Pt5InSi [P4/mmm]
functional: DFT-r2SCAN
V/N: 15.9 Å3/atom

Ca2BiBr [R-3m]
functional: DFT-HSE06
computed energy band gap: 1.08 eV

RhH2 [Fm-3m]
functional: linear response in r2SCAN
electron-phonon coupling parameter λ_el-ph: 0.37

AgCu2TaS4 [P-42m]
functional: r2SCAN+rVV10
crystallographic density D_x: 5.07 g/cm³
decomposition energy (negative if stable): 8 meV/atom
cohesion energy: 4.66 eV/atom

BaAgP [P63/mmc]
functional: DFT-r2SCAN
phonon thermal conductivity κ_ph in the direction where it is highest, from the Boltzmann equation with r2SCAN at 300 K: 3.92 W/(m K)
phonon mean free path at which the normalized cumulative κ_L reaches 0.5 (BTE with r2SCAN, T = 300 K): 18.5 nm
lattice contribution to the thermal conductivity at 300 K (directional average, single isotope per element, r2SCAN + BTE): 3.79 W/(m K)

K4BeBi2 [R-3m]
functional: DD-RSH-CAM with spin-orbit coupling
computed energy band gap: 1.14 eV

NaZnAs [P4/nmm]
functional: DFT-r2SCAN
net magnetization: 0.00 μB per atom

α-LiGaO2
functional: DFT-HSE06
ΔE_f: -2.05 eV/atom

antiperovskite Sc3InN
functional: DFT-PBEsol
room-temperature resistivity: 19.5 uOhm cm

ErNiH3 [Pm-3m]
functional: DFT-r2SCAN
V/N: 8.4 Å3/atom

Na2Mg(CO3)2 [R-3]
functional: DFT-r2SCAN
V/N: 10.4 Å3/atom
experimental value: volume 10.54 Å³/atom (diffraction)

trirutile Li2GeF6
functional: r2SCAN+rVV10
net magnetization: 0.00 μB per atom

Ba2BiBr [R-3m], gap: own, wavelength: 2000, thickness: 500
functional: r2SCAN+rVV10 with independent particles and r2SCAN+rVV10's gap, where absorption reaches 1 per μm
remark: by direct transitions alone, 0.13 eV above the indirect gap
E(α = 1 μm⁻¹): 1.12 eV

LiScO2 [I41/amd]
functional: DFT-r2SCAN
ΔE_f: -3.25 eV/atom

YCuSe2 [R3m]
functional: DFT-PBEsol
average fractional linewidth Γ/ω at T = 300 K from the phonon BTE with PBEsol force constants: 7.8 %
lowest directional lattice thermal conductivity at 300 K (PBEsol): 1.83 W/(m K)
ratio of highest to lowest directional phonon thermal conductivity at 300 K calculated with PBEsol: 1.2
phonon thermal conductivity κ_ph in the best heat-conducting direction at 300 K (Boltzmann transport, PBEsol functional): 2.14 W/(m K)
thermal-conductivity-weighted median phonon mean free path Λ_50 at 300 K (Boltzmann transport, PBEsol): 37.4 nm
PBEsol-BTE mean phonon thermal conductivity at 300 K neglecting phonon-isotope scattering: 2.04 W/(m K)

CsAg2TaSe4 [Ama2]
functional: r2SCAN+rVV10
net magnetization: 0.00 μB per atom

LiAlSi [F-43m]
functional: DFT-r2SCAN
net magnetization: 0.00 μB per atom

zuktamrurite (FeP2)
functional: DFT-r2SCAN
crystallographic density D_x: 5.18 g/cm³
decomposition energy (negative if stable): -37 meV/atom
cohesion energy: 4.25 eV/atom
experimental value: density 5.12 g/cm³ (X-ray)

ZrBeB [P-6m2]
functional: linear response in PBEsol
electron-phonon coupling parameter λ_el-ph: 0.39

ErPtSi [Pnma]
functional: DFT-r2SCAN
V/N: 18.1 Å3/atom

Zr2TlC [P63/mmc]
functional: DFT-PBEsol
resistivity anisotropy ρ_max/ρ_min: 5.97
e-ph-limited resistivity at 300 K, minimised over current direction: 10.11 uOhm cm
square-wire resistivity ρ (w = 8 nm, T = 300 K): 21.4 uOhm cm
electron mean free time in the Drude model at 300 K: 24.3 fs
plasma frequency (PBEsol): 3.79 eV
phonon-limited electrical resistivity at 77 K from the Ziman formula: 1.96 uOhm cm

K2NiF6 [Fm-3m]
functional: r2SCAN+rVV10
G: 15 GPa
modulus of elasticity: 38 GPa

half-Heusler ScPtSb
functional: HSE06+D3
V/N: 20.2 Å3/atom

tetragonal CaWO4
functional: DFT-r2SCAN
conduction-band density of states effective mass: 3.74 mₑ
smallest principal value of the conduction-band effective mass tensor: 3.10 mₑ
effective electron mass m_n* in the direction of largest mass: 6.26 mₑ
CB to CB+1 separation ΔE at the CBM k-point: 0.46 eV
density of states effective mass of holes m_dh: 6.41 mₑ
smallest principal effective mass of holes: 2.26 mₑ

Zr2SnC MAX phase [P63/mmc]
functional: DFT-PBEsol
resistivity anisotropy ρ_max/ρ_min: 1.79
e-ph-limited resistivity at 300 K, minimised over current direction: 14.62 uOhm cm
square-wire resistivity ρ (w = 8 nm, T = 300 K): 27.6 uOhm cm
electron mean free time in the Drude model at 300 K: 12.8 fs
plasma frequency (PBEsol): 4.72 eV
phonon-limited electrical resistivity at 77 K from the Ziman formula: 2.37 uOhm cm

CsCu2TaSe4 [Ama2]
functional: r2SCAN+rVV10
V/N: 27.1 Å3/atom

NaAgCdSe2 [P3m1]
functional: DFT-HSE06
computed minimum direct band gap: 0.74 eV

LaCuCdP2 [P3m1]
functional: BEEF-vdW
computed minimum direct band gap: 1.03 eV

Sr2ScSbO6 [Fm-3m]
functional: DFT-r2SCAN
V/N: 13.1 Å3/atom

K4BeP2 [R-3m]
functional: DFT-HSE06
computed energy band gap: 1.89 eV

RbCu2TaSe4 [Ama2]
functional: r2SCAN+rVV10
ΔE_f: -0.85 eV/atom

Tl2HgGeSe4 [I-42m]
functional: r2SCAN+rVV10
net magnetization: 0.00 μB per atom